Calculated properties

| Compound | Symmetry | System | Functional | Remark | Result | expt. |
|---|---|---|---|---|---|---|
| t-lanthanum niobate | - | uniaxially strained by -3% along [001] | PBEsol | - | energy relative to the unstrained cell 5.257 meV/atom; uniaxial stress, positive in tension -4.102 GPa | - |
| TiVPd₈ intermetallic | P4/m | - | MACE-MPA-0 (machine-learned potential) | - | bulk modulus 165 GPa | - |
| cesium calcium magnesium arsenide (Cs₂CaMgAs₂) | P4̄m2 | - | r²SCAN | - | electron effective mass 0.23 m_e | - |
| 1T-palladium ditelluride | - | uniaxially strained by -1.5% along [0001] | PBEsol+DMFT | - | largest lasting moment of a d shell in the paramagnet 0.018 μB; largest instantaneous moment of a d shell 0.812 μB; mass enhancement of the quasiparticles 1.018 | - |
| Ca2AlF8 | C2/m | - | HSE06 | - | computed band gap 0.00 eV | - |
| tantalum titanium silicide (TaTiSi₄) | Cm | - | PBEsol | - | density of states within about 0.2 eV of the Fermi level 0.417 states/eV per atom; Drude plasma energy (mean over directions) 3.890 eV; resistivity times mean free path, ρλ (mean over directions) 16.06 10⁻¹⁶ Ω m² | - |
| Ni₂CuIn intermetallic | P4/mmm | - | PBEsol | doubtful | mean Fermi velocity 3.963 10⁵ m/s | - |
| silicon disulfide | Ibam | at 6 GPa | r2SCAN+D3(BJ) | - | volume 19.6 Å³/atom | SiS2 (I-42d) at ambient pressure: volume 21.34 Å³/atom (diffraction) |
| potassium sodium zinc telluride (KNaZnTe₂) | I4̄m2 | - | HSE12 | - | computed smallest direct gap 2.139 eV | - |
| Sn2Se3 | R-3m | - | r2SCAN+rVV10 | - | density of states within about 0.2 eV of the Fermi level 0.354 states/eV per atom | - |
| TiRh₃ intermetallic | P6₃/mmc | - | r²SCAN | - | computed band gap 0.00 eV | TiRh3 (Pm-3m): band gap 0 eV (a metal, no gap) |
| Rb2KInI4 | P2/m | - | optB88-vdW | doubtful | electron effective mass 0.53 m_e | - |